DFT results

Formula	Symmetry	System	Functional	Remark	Result	experiment
Ba2HfO6Zr	Fm-3m	vanadium dopant on a Zr site, x_V = 25%	GGA-PBEsol	-	computed widest gap near the Fermi level 1.505 eV; computed gap between filled and empty levels 0.196 eV	-
rock-salt MgO	-	neutral Mg vacancy defect, O-rich limit, 32-atom supercell	MACE-MPA-0+D3(BJ) (machine-learned potential)	-	formation energy 1.70 eV	-
IrRu	Pmmn	(001) facet, 14.2 Å thick film	GGA-PBE	-	density of states within about 0.2 eV of the Fermi level 1.242 states/eV per atom	-
CoNi2Cu	Pmm2	(110) surface, 6.0 Å film	GGA-PBEsol	-	mean distance to the nearest neighbour 2.414 Å; distance between the film's outermost nuclei 4.157 Å; shortest distance between two atoms 2.393 Å	-
Rb2KTaO8	I-42m	neutral O vacancy (site 2 of 2), 24-atom cell, from the pure elements	r²SCAN	doubtful: it includes the strain energy of another functional's geometry	formation energy -0.04 eV	-
MoS4Te4W3	P3m1	neutral Te vacancy defect (site 2 of 4), relative to the pure elements, supercell of 36 atoms	rev-vdW-DF2	-	formation energy 1.70 eV	-
Cd13K	Fm-3c	In dopant on a Cd site (12-fold site), 1 out of 26	r²SCAN	doubtful: the k-mesh, or the interpolation on it, may be too coarse	density of states within about 0.4 eV of the Fermi level 0.199 states/eV per atom	-
AlGaInSb3	Cm	-	GGA-PBEsol	-	volume 30.7 Å³ per atom	-
Hf6Se10TeS	-	sheet	r²SCAN	-	electron affinity 4.97 eV	-
Se2Ta	C2/m	-	PBE+D3(BJ)	-	volume 20.9 Å³ per atom	Se2Ta (P63/mmc): volume = 21.58 Å³/atom (diffraction)
GaIn2Sb3	P3m1	-	PET-OMat-S (machine-learned potential)	-	volume 34.4 Å³ per atom	-
Hf2S3Sn2Te5	Pm	-	PBE+D3(BJ)	-	formation energy -0.64 eV per atom	-